First-principles data

compound	space group	measured	functional	result
orthorhombic CuSnON	#26	-	DFT-HSE06	computed minimum direct energy gap 2.06 eV; density 5.32 g cm⁻³; formation energy ΔE$_{cp}$ relative to the most competing phases 287 meV atom⁻¹
ZnInAsTe	I212121	-	DFT-HSE06	computed minimum direct energy gap 1.10 eV
hexagonal yttrium scandate (YScO$_3$)	#185	-	DFT-r2SCAN	computed minimum direct energy gap 3.68 eV
monoclinic ordered CuInSe$_{0.5}$S$_{1.5}$	#5	CuInSe0.5S1.5 (alloy, I-42d): band gap = 1.33 eV (film, 295 K, optical transmission)	DFT-HSE06	computed minimum direct energy gap 1.12 eV